Simulation summary

Q: What does GGA-PBE give for YbB6 (space group Pm-3m)?
A: The volume is 10.0 Å3/atom.

Task: estimate the optB88-vdW result for hcp Co (space group P63/mmc).
Answer: volume 10.8 Å3/atom
In the lab, Co (P63/mmc) shows a volume of 11.07 Å³/atom (diffraction).

Task: estimate the B3LYP result for orthorhombic bixbyite Mn2O3.
Answer: volume 10.7 Å3/atom
When it is measured, the volume is 10.44 Å³/atom (diffraction).

Task: estimate the HSE result for α-Zn2BaAs2 (space group Pnma).
Answer: volume 23.3 Å3/atom
When Zn2BaAs2 (Pnma) is measured, the volume is 23.19 Å³/atom (diffraction).

Task: estimate the r²SCAN result for HT-CoLiO2.
Answer: volume 8.0 Å3/atom
Experimentally, it has a volume of 8.06 Å³/atom (diffraction).

Q: What does GGA-PBEsol give for AgTlSe2 (space group P-31m)?
A: The volume is 27.3 Å3/atom.
Experiment gives AgTlSe2 (P-31m) a volume of 28.01 Å³/atom (diffraction).

Q: What does GGA-PBE give for Ga3Co (space group P42/mnm)?
A: The volume is 15.9 Å3/atom.
When it is measured, the volume is 15.60 Å³/atom (diffraction).

Task: estimate the PBE+D3 result for CuBaSF (space group P4/nmm).
Answer: volume 18.6 Å3/atom

Task: estimate the rVV10 result for face-centered cubic Au.
Answer: volume 18.6 Å3/atom
As measured, Au (Fm-3m) has a volume of 16.88 Å³/atom (293 K, diffraction).

Task: estimate the vdW-DF2 result for α-CdSO4.
Answer: volume 13.2 Å3/atom
In the lab, it shows a volume of 12.12 Å³/atom (diffraction).

Q: What does r2SCAN+rVV10 give for B2 AlIr (space group Pm-3m)?
A: The volume is 13.3 Å3/atom.

Q: What does AM05 give for rock-salt NbC (space group Fm-3m)?
A: The volume is 11.0 Å3/atom.
Experimentally, it has a volume of 11.16 Å³/atom (diffraction).

Task: estimate the vdW-DF3-opt2 result for beta-PbF2.
Answer: volume 17.4 Å3/atom
Experimentally, it has a volume of 17.46 Å³/atom (diffraction).

Task: estimate the PBE0 result for AlGdO3 perovskite (space group Pnma).
Answer: volume 10.3 Å3/atom
As measured, AlGdO3 (Pnma) has a volume of 10.38 Å³/atom (295 K, diffraction).

Task: estimate the PBE0 result for half-Heusler BiPtLu.
Answer: volume 24.2 Å3/atom

Q: What does LAK give for NiLa (space group Cmcm)?
A: The volume is 24.6 Å3/atom.

Q: What does HSE06+D3 give for D024 Pd3Zr?
A: The volume is 15.2 Å3/atom.
Measurements on it find a volume of 15.74 Å³/atom (diffraction).

Task: estimate the PBE+D3 result for orthorhombic perovskite OsNaO3.
Answer: volume 10.9 Å3/atom

Q: What does B3LYP give for orthorhombic perovskite NbAgO3 (space group Pbcm)?
A: The volume is 12.7 Å3/atom.
In experiments on it, the volume is 12.15 Å³/atom (292 K, diffraction).

Q: What does vdW-DF-cx give for KAl3(SO4)2(OH)6 (space group R-3m)?
A: The volume is 9.4 Å3/atom.
Experimentally, KAl3(SO4)2(OH)6 (R-3m) has a volume of 9.32 Å³/atom (diffraction).

Task: estimate the optB86b-vdW result for defect chalcopyrite HgGa2S4 (space group I-4).
Answer: volume 22.6 Å3/atom
In the lab, HgGa2S4 (I-4) shows a volume of 22.21 Å³/atom (diffraction).

Task: estimate the LAK result for C14 Mg2Ca.
Answer: volume 28.1 Å3/atom
Experimentally, it has a volume of 28.62 Å³/atom (diffraction).

Q: What does PBE+D3 give for Ba (space group Im-3m)?
A: The volume is 59.6 Å3/atom.
Experiment gives it a volume of 62.50 Å³/atom (5 K, diffraction).

Q: What does vdW-DF2 give for tetragonal InAgSe2?
A: The volume is 31.8 Å3/atom.
Experiment gives it a volume of 27.00 Å³/atom (diffraction).

Q: What does HSEsol give for double perovskite TaYSr2O6?
A: The volume is 13.7 Å3/atom.
As measured, TaYSr2O6 (P21/c) has a volume of 14.04 Å³/atom (293 K, diffraction).

Q: What does HSE give for monazite-type SmPO4?
A: The volume is 11.9 Å3/atom.
As measured, it has a volume of 11.85 Å³/atom (diffraction).

Q: What does revPBE give for VCeO4 (space group I41/amd)?
A: The volume is 15.1 Å3/atom.
When it is measured, the volume is 14.73 Å³/atom (diffraction).

Q: What does PET-OMat (a learned potential that was trained on PBE), at its own relaxed structure and not DFT's give for C15 Ir2Ho?
A: The volume is 18.0 Å3/atom.
Measurements on it find a volume of 17.51 Å³/atom (diffraction).

Q: What does optB88-vdW give for Gd5Si3 (space group P63/mcm)?
A: The volume is 25.4 Å3/atom.
Experimentally, it has a volume of 25.19 Å³/atom (diffraction).

Q: What does rVV10 give for cubic perovskite IrBaO3?
A: The volume is 13.6 Å3/atom.
When IrBaO3 (Pm-3m) is measured, the volume is 13.79 Å³/atom (diffraction).

Q: What does LAK give for K2O2 (space group Cmce)?
A: The volume is 18.8 Å3/atom.
Measurements on K2O2 (Cmce) find a volume of 19.10 Å³/atom (diffraction).

Q: What does PET-MAD (a learned potential that was trained on r2SCAN), at its own relaxed structure and not DFT's give for hexagonal Pd2Ge (space group P-62m)?
A: The volume is 15.0 Å3/atom.